Computed values

* Ta2RuCu intermetallic (P4mm, #99): DFT-PBEsol volume 15 Å³/atom
* In5GaN6 (R3): GFN1-xTB (tight binding) volume 17 Å³/atom
* ReNiPt4Ga2 intermetallic (R-3m, #166): PET-OMat-S (machine-learned potential) volume 15 Å³/atom
* tin iron germanide (SnFeGe) (Ima2, #46), ferromagnetic (110) planes stacked antiferromagnetically: DFT (LDA) volume 16 Å³/atom
* HfO2 (hafnium oxide) (P4_2/nmc, #137): DFT-PBEsol volume 11 Å³/atom; vs expt.: HfO2 (P21/c): volume = 11.53 Å³/atom (diffraction)
* Ni2PAs (Amm2, #38), (001) in-plane biaxial strain of -0.5%: PET-MAD-S 1.6 (machine-learned potential) volume 13 Å³/atom
* SiGe (I-4m2): DFT-PBEsol volume 17 Å³/atom
* LiCa2LuTi4O12 (I4/mmm, #139), under an applied pressure of 4 GPa: PET-OMat-S+D3(BJ) (machine-learned potential) volume 11 Å³/atom
* BaMgF2Br2 (Cm, #8): DFT-PBE volume 24 Å³/atom
* magnesium calcium oxide (MgCaO2) (R-3m, #166): rigid-ion Morse (force field) volume 12 Å³/atom
* MoSeTe (P-6m2, #187): PBE+D3(BJ) volume 22 Å³/atom
* CdHgSSe (P3m1, #156), -1.5% strain applied along the [11-20] axis: DFT (LDA) volume 26 Å³/atom
* Hg2SSe (P3m1, #156): PET-MAD-S 1.6 (machine-learned potential) volume 28 Å³/atom
* sodium germanide (NaGe2) (P-3m1, #164): PET-OMAD-S (machine-learned potential) volume 23 Å³/atom
* Zr2Ti3N5 (I4/mmm), -1.5% biaxial strain in the (001) plane: DFT-PBE volume 11 Å³/atom
* YSnGe (Cmcm): MACE-MPA-0 (machine-learned potential) volume 24 Å³/atom
* GeSi4C5 (I-4m2, #119): GFN1-xTB (tight binding) volume 11 Å³/atom
* VIr3 intermetallic (Pm-3m, #221): revPBE volume 14 Å³/atom; vs expt.: volume = 13.85 Å³/atom (diffraction)
* tantalum vanadium oxide (TaVO5) (Cmcm, #63): PET-OMat-S (machine-learned potential) volume 17 Å³/atom; vs expt.: TaVO5 (Pnma): volume = 16.19 Å³/atom (diffraction)
* W3Mo2 intermetallic (C2/m, #12): PET-OMAD-S (machine-learned potential) volume 16 Å³/atom
* PtPdGeSi (Pmn21): PET-OMAD-S (machine-learned potential) volume 15 Å³/atom
* lanthanum aluminum iron oxide (La4Al3FeO12) (Im-3m, #229), (001) in-plane biaxial strain of +1.2%: DFT-r2SCAN (remark: doubtful) volume 11 Å³/atom
* cadmium zinc oxide (CdZn3O4) (P1, #1), P1 ordering, 42% unlike pairs: WC volume 13 Å³/atom
* MgZrO3 (magnesium zirconate) (Cm, #8), (001) in-plane biaxial strain of -2.4%: rigid-ion Morse (force field) volume 12 Å³/atom